First-principles data

TaW₃Si₅ (Cm) by DFT-LDA → DOS near EF (about ±0.2 eV) 0.375 states/eV per atom
Pd₃Ru₃Sc₂C₂ (P4̄m2) by DFT (PBE) → enthalpy of formation -0.3 eV atom⁻¹
titanium orthosilicate (TiSiO₄) (P2), -0.5% isotropic strain within the (001) plane by DFT (PBEsol) → length of lattice vector a 5.786 Å, lattice parameter b 5.302 Å, lattice constant c 9.248 Å, volumetric mass density 2.457 g/cm3, avg. NN distance rNN 1.676 Å, shortest center-to-vertex distance in the O coordination polyhedron 1.626 Å
CdBaSbF (P4/nmm) by r2SCAN meta-GGA (remark: doubtful: it includes the strain energy of another functional's geometry) → enthalpy of formation -2.0 eV atom⁻¹
In₂Ni₃LiMg₂ (P4̄m2) by optB88-vdW → computed band-gap energy 0.0 eV
PbGeSe₄ (Cmmm) by DFT (PBEsol) (remark: doubtful: it includes the strain energy of another functional's geometry) → enthalpy of formation 0.1 eV atom⁻¹
wurtzite ZnO (P63mc) by DFT (PBE) → lowest zone-center optical phonon frequency (negative if imaginary) 92.38 cm^-1
α-cristobalite silicon(IV) oxide (P4₃2₁2) by PBE0 → computed band-gap energy 8.1 eV; vs experiment: SiO2 (amorphous, fused silica): band gap = 9.0 eV (298 K)
R-diniobium pentoxide (C2/m), -1% isotropic strain within the (001) plane by DFT (PBE) → mean in-plane normal stress in the tension-positive convention -3.630 GPa
Si₂CSn (Pmm2), at a pressure of 12 GPa by optB86b-vdW → DOS near EF (about ±0.2 eV) 0.236 states/eV per atom, average vF 8.680 10⁵ m/s
Sn₂NiCu₅ (Pmm2) by DFT (PBE) → DOS near EF (about ±0.2 eV) 0.349 states/eV per atom
body-centered cubic wolfram by GFN1-xTB (tight binding) → G_VRH 139.9 GPa, VRH-averaged elastic modulus E 360.5 GPa, C11 423.9 GPa, C12 213.6 GPa, C44 169.4 GPa, ν_VRH 0.288; vs experiment: shear modulus = 151.4 GPa (single crystal, maximum over crystal directions), Young's modulus = 406 GPa (wire), C11 = 501 GPa (bcc), C12 = 206 GPa (single crystal), C44 = 160 GPa (bcc), Poisson's ratio = 0.28 (polycrystal, 295 K)
sodium metaniobate (NaNbO₃) (R3m), uniaxial [0001] strain of +1.6% by DFT (PBEsol) → energy difference ΔE with respect to the unstrained lattice 1.523 meV per atom, uniaxial stress (tension positive) 2.607 GPa
Ni₆Co₆Cr₅Pr₂ (R3̄m) by DFT (PBE) → enthalpy of formation 0.0 eV atom⁻¹
ordered Ge₁.₅Si₁.₅C (Pmm2) by GFN1-xTB (tight binding) → DOS near EF (about ±0.4 eV) 0.177 states/eV per atom
Sn₂FeMn₅ (Amm2), uniaxial strain ∥ [010]: +2%, transverse dimensions constant by DFT (PBEsol) → total magnetic moment per atom 1.2 μB/atom